Computed values

## NaLi<sub>2</sub>TaSi<sub>4</sub>O<sub>12</sub> (#4)
r²SCAN results
volume: 11 Å³ per atom

## Cu<sub>2</sub>MoO<sub>4</sub> (#70)
r²SCAN results
volume: 15 Å³ per atom

## MgGa<sub>3</sub>As<sub>3</sub>Te (#160)
r2SCAN+rVV10 results
volume: 25 Å³ per atom

## Fe2Pt7 (P-31m)
r²SCAN results
volume: 15 Å³ per atom

## DyRuBeB (P212121)
r²SCAN results
volume: 13 Å³ per atom

## CaAl<sub>2</sub>Si<sub>2</sub>O<sub>7</sub>(OH)<sub>2</sub>·H<sub>2</sub>O (#33)
r²SCAN results
volume: 9 Å³ per atom
experiment: volume = 8.84 Å³/atom (110 K, diffraction)

## AgAlBr6Ni (#146)
r²SCAN results
volume: 27 Å³ per atom

## Mg<sub>2</sub>HfTi<sub>2</sub>CN<sub>4</sub> (#71)
r²SCAN results
volume: 10 Å³ per atom